DFT results

| compound | symmetry | case | theory | remark | result | observed |
|---|---|---|---|---|---|---|
| Cu2SnTe3 | Cm | - | HSE06 | - | N(E) within ~0.4 eV of E_F 0.054 states/eV per atom | - |
| HfTa3C4 | I4/mmm | tantalum-site niobium (Nb_Ta) (site 1 of 2), 1-in-12 replacement | PBEsol | - | substitution energy 0.10 eV | - |
| SrTa4O11 | P6_322 | tantalum-site manganese (Mn_Ta) (site 2 of 2), 1-in-8 replacement | HSE06 | - | lattice constant c 12.20 Å; mean dopant–neighbour distance over the 6 closest atoms 1.901 Å; volumetric strain based on volume per atom -2.038 % | - |
| Zr5Fe4Rh(110) surface | P4/mmm | 4.5-Å-thick slab | r2SCAN | - | surface energy σ 1.68 J/m² | - |
| iron disilicide (FeSi2) | Cmce | iron-site chromium (Cr_Fe) (site 2 of 2), 1-in-8 replacement | HSE06 | - | computed gap between the highest occupied and lowest unoccupied levels 0.953 eV | - |
| RbICl(100) surface | P-1 | 13.7-Å-thick slab | LDA | doubtful: it includes the strain energy of another functional's geometry | surface energy σ 0.20 J/m² | - |
| Mg2Sc2Au2AgZn | P-4m2 | neutral magnesium-site vacancy (V_Mg), periodic cell with 32 atoms | r2SCAN | - | average outward relaxation of the first-neighbor shell around the defect -0.353 Å; largest displacement of a host atom 1.305 Å | - |
| As3Se2 | R-3m | neutral arsenic-site vacancy (V_As) (3-fold site), supercell of 35 atoms, under arsenic-rich conditions | rVV10 | - | formation energy 0.49 eV | - |
| Y4GaTeSe2 | P2/m | neutral Te vacancy, 32-atom cell | r2SCAN | - | N(E) within ~0.4 eV of E_F 0.385 states/eV per atom | - |
| TaIrAl | P-62m | neutral aluminum on the tantalum site (Al_Ta), periodic cell with 27 atoms | LAK | - | N(E) within ~0.4 eV of E_F 0.373 states/eV per atom | - |
| TaSn2S4Se2 | P-3m1 | Pb substituting for Sn, 1 in 8 | rVV10 | - | substitution energy 1.19 eV | - |
| MnFe4PtNi4 | P4mm | (110) surface, 7.2 Å film | HSE06 | - | computed VBM–CBM gap 0.00 eV | - |
| In5Ga2AsSb6 | Cm | neutral gallium-site vacancy (V_Ga) (next to 4 Sb), periodic cell with 42 atoms | r2SCAN | doubtful: the moment doesn't fit the electron count, so bands are partly filled on this k-mesh | computed gap between the highest occupied and lowest unoccupied levels 0.000 eV | - |
| MnFe4Pt3Ni4 | Pmmm | - | r2SCAN | - | N(E) within ~0.4 eV of E_F 0.592 states/eV per atom; electron spin polarization in an energy window around E_F -54.52 %; maximum atom-resolved spin moment 3.908 μ_B | - |
| calcium silicon nitride (CaSiN2) | I-42d | (110) face, 7.4-Å-thick slab | r2SCAN | - | surface energy σ 1.58 J/m² | - |
| VIr2(101) surface | I4_1/amd | 3.7-Å-thick slab | PBEsol | - | net magnetization 0.00 μB/atom | - |
| Hg3ZnS2Se2 | Pmm2 | selenium-site arsenic (As_Se), 1-in-8 replacement | HSE06 | - | computed widest DOS gap near the Fermi level E_F 0.356 eV; computed gap between the highest occupied and lowest unoccupied levels 0.000 eV | - |
| Rb2CrH5 | P4/mmm | neutral Rb vacancy, 32-atom cell | TM | not the ground state | computed widest DOS gap near the Fermi level E_F 1.209 eV; computed gap between the highest occupied and lowest unoccupied levels 0.000 eV | - |
| Pd2Sn2Te5Se3 | P1 | - | r2SCAN | doubtful: it includes the strain energy of another functional's geometry | energy relative to the composition-weighted average of PdSnSe4 and PdSnTe4 in their P21/c forms 14.81 meV per atom | - |
| Ba2GaSe | Cmcm | (100) surface, 9.4 Å film | PET-OMAD-S (machine-learned potential) | - | surface energy σ 0.53 J/m² | - |
| LaYPd2 | P4/mmm | palladium-site platinum (Pt_Pd), 1-in-16 replacement | r2SCAN | - | lattice parameter a 3.553 Å; lattice constant c 7.272 Å; mean dopant–neighbour distance over the 13 closest atoms 3.255 Å; volumetric strain based on volume per atom -0.030 % | - |
| M-type GdTaO4 | C2/c | - | HSE06 | - | computed VBM–CBM gap 5.66 eV | - |
| ordered PbS0.75Se0.25(100) surface | Pmmn | 8.4-Å-thick slab | r2SCAN | - | surface energy σ 0.29 J/m² | - |
| TaNb2Mo3 | Cmmm | - | HISS+SOC | - | N(E) within ~0.2 eV of E_F 0.619 states/eV per atom | - |
| H4MnPO5F | P-1 | - | rVV10 | - | maximum atom-resolved spin moment 4.363 μ_B | - |
| BaLaAgS3 | Cmcm | Se substituting for S (5-fold site), 1 in 18 | PET-OMAD-S (machine-learned potential) | - | substitution energy 0.15 eV | - |
| CoFe | Pm-3m | - | EAM (force field) | - | average volume per atom 11.4 Å3/atom | volume 11.66 Å³/atom (diffraction) |
| Y5Rh2Pd | Fmmm | neutral nitrogen interstitial (N_i), 32-atom supercell, referenced to the pure elements | SevenNet-l3i5 (machine-learned potential) | - | formation energy -2.35 eV | - |
| Pb4Sn4S2TeSe5 | Pm | - | r2SCAN | doubtful: the gap is so narrow that the bands may be inverted | harmonic mean of the directional hole effective masses 0.131 m₀ | - |
| indium sulfide (In2S3) | Fddd | (010) face, 5.4-Å-thick slab | HSE06 | - | E_vac − E_CBM 3.71 eV | - |
| Ti2MoC2Si | P-6m2 | neutral titanium on the silicon site (Ti_Si) (next to 6 Mo), periodic cell with 48 atoms | r2SCAN | - | average outward relaxation of the first-neighbor shell around the defect 0.126 Å; largest displacement of a host atom 0.150 Å | - |
| ZrTiN | Pmmn | Hf substituting for Zr, 12.5% Hf | r2SCAN | - | lattice parameter a 3.184 Å; unit-cell parameter b 4.107 Å; lattice constant c 6.611 Å; mean dopant–neighbour distance over the 2 closest atoms 2.210 Å; volumetric strain based on volume per atom -0.334 % | - |